Computed values

PBEsol0 run on Hf3GeO8 [P4/mmm] (remark: doubtful: the step to a band edge, which was taken from another method's bands, may not hold here) finished: theoretical band gap = 1.9 eV
DFT (PBEsol) run on ordered RuCoZnSi0.5Ge0.5 [P-4m2], +4.5% shear, axes [100] and [001] finished: mean distance to the nearest neighbour = 2.431 Å, shortest distance from Co to its first shell of neighbours = 2.394 Å, longest distance from Co to its first shell of neighbours = 2.955 Å
PW91 run on Co3NiSi8 [R-3m] finished: density of states within about 0.4 eV of the Fermi level = 0.278 states/eV per atom
DFT (PBEsol) run on TiSiC2 [P63mc] finished: theoretical smallest direct gap = 1.166 eV
DFT (r2SCAN) run on Hf2Si3C3Sn2 [R3m], lattice fixed to that of Pb2Si3C3Sn2 finished: theoretical band gap = 0.0 eV
DFT (LDA) run on GdScSi4 [I-4m2], lattice fixed to that of GdYSi4 finished: density of states within about 0.2 eV of the Fermi level = 0.524 states/eV per atom, spin polarisation near the Fermi level = -18.11 %, largest spin moment on one atom = 6.826 μB
MACE-MPA-0 (machine-learned potential) run on stannite Cu2MnSnS4 [I-42m], +2% biaxial strain in the (110) plane finished: volume = 21 Å³/atom
SevenNet-l3i5 (machine-learned potential) run on beta-tin Si finished: volume = 15 Å³/atom [measured: Si (Fd-3m): volume 20.02 Å³/atom (298 K, diffraction)]
DFT (PBE) run on RhPd [P4/mmm], -1.2% uniaxial strain along [110] finished: density of states within about 0.2 eV of the Fermi level = 1.916 states/eV per atom, mean Fermi velocity = 3.361 10⁵ m/s, energy relative to the unstrained cell = 1.399 meV/atom, uniaxial stress, positive in tension = -2.138 GPa
PET-OMAD-S (machine-learned potential) run on GeSi2 [Imm2], +1.6% biaxial strain in the (001) plane finished: energy relative to the unstrained cell = 4.221 meV/atom, mean in-plane stress, positive in tension = 1.990 GPa
GW (G0W0 from LDA) run on Na2AgI3 [P-3m1], under biaxial strain of +1.6% in the (0001) plane finished: theoretical smallest direct gap = 3.859 eV
DFT (PBE) run on ordered Sr0.5Ca0.5HfO3 [P4/mmm] finished: volume = 14 Å³/atom
PET-OMat-S (machine-learned potential) run on K2MoCl3Br3 [R3m] finished: formation energy = -1.4 eV/atom
DFT (PBEsol) run on ordered Cd0.5Mg0.5S0.5Te0.5 [R3m], under biaxial strain of +3% in the (10-10) plane finished: theoretical band gap = 0.4 eV
r²SCAN+rVV10 run on HfSnS2Se2 [P3m1], under biaxial strain of -3% in the (0001) plane finished: volume = 23 Å³/atom
DFT (PBEsol) run on Ba2SrZr3O9 [Cmmm] finished: electron effective mass = 0.49 m_e